Ba5LaO6 [C2/m]
functional: r²SCAN
volume: 20.4 Å³ per atom

La2SiO4Se [Pbcm]
functional: r²SCAN
volume: 16.2 Å³ per atom

Cr2Te2IBr [Pmm2]
functional: r2SCAN+rVV10
volume: 28.2 Å³ per atom

Sc6Te2Se [#12]
functional: r²SCAN
volume: 22.8 Å³ per atom

Hf2ON2 [#139]
functional: r²SCAN
volume: 17.3 Å³ per atom

EuAuAs [#194]
functional: r²SCAN
volume: 23.7 Å³ per atom

BiAl0.625Fe0.375O3 [#161], substitutionally disordered alloy
functional: r2SCAN+U
volume: 11.7 Å³ per atom

rock-salt YbS [Fm-3m]
functional: r²SCAN
volume: 21.5 Å³ per atom
measured: volume = 22.87 Å³/atom (diffraction)

Ba3NiIr2O9 [P63/mmc]
functional: r2SCAN+U
volume: 13.7 Å³ per atom

Mn0.25Fe0.75B4 [#58], substitutionally disordered alloy
functional: r²SCAN
volume: 7.1 Å³ per atom

HfS2Cl2 [#12]
functional: r2SCAN+rVV10
volume: 22.9 Å³ per atom

YbNi2B2C [I4/mmm]
functional: r²SCAN
volume: 10.6 Å³ per atom

CaRuB [P4/nmm]
functional: r2SCAN+rVV10
volume: 21.1 Å³ per atom

Gd2Ti1.25Sn0.75O7 [#227], substitutionally disordered alloy
functional: r²SCAN
volume: 12.4 Å³ per atom

Nb0.75W0.25S2 [R3m], random alloy
functional: r2SCAN+rVV10
remark: The cell didn't keep the structure that is given, since the atoms of one kind of site moved 0.49 Å together, its atoms lie 0.40 Å (rms) from their sites and it was strained by 18%, so its values are those of a distorted form
volume: 19.2 Å³ per atom

HfSe1.259S0.741 [#164], substitutionally disordered alloy
functional: r2SCAN+rVV10
volume: 24.3 Å³ per atom